Calculated properties

Task: estimate the MACE-MPA-0 (machine-learned potential) result for cubic KBaSnNbO$_{6}$ (F$\bar{4}$3m).
Answer: mean atomic volume 14.0 Å³/atom

Q: What does MACE-MPA-0 (machine-learned potential) give for orthorhombic AuAgIn$_{8}$ (C222)?
A: The mean atomic volume is 25.8 Å³/atom.

Task: estimate the PBEsol result for rhombohedral ordered Ga$_{0.5}$Al$_{1.5}$Se$_{3}$ (R$\bar{3}$).
Answer: mean atomic volume 21.2 Å³/atom

Experiment gives GaAs (F-43m) a volume of 22.59 Å³/atom (diffraction).
Q: What does BLYP give for gallium monoarsenide?
A: The mean atomic volume is 25.3 Å³/atom.

Q: What does vdW-DF-C09 give for hexagonal trilithium bismuthide (P6$_{3}$/mmc) (uniaxial [11$\bar{2}$0] strain of +2.4%)?
A: The mean atomic volume is 21.7 Å³/atom.

Q: What does MACE-MPA-0 (machine-learned potential) give for monoclinic MgMnSeTe (Pm)?
A: The mean atomic volume is 23.2 Å³/atom.

Task: estimate the PBE result for cubic Mg$_{4}$SnSiO$_{8}$ (F$\bar{4}$3m).
Answer: mean atomic volume 10.7 Å³/atom

Measurements on BTaO4 (I41/amd) find a volume of 8.82 Å³/atom (diffraction).
Task: estimate the AM05 result for tetragonal BTaO$_{4}$ (I4$_{1}$/amd).
Answer: mean atomic volume 8.8 Å³/atom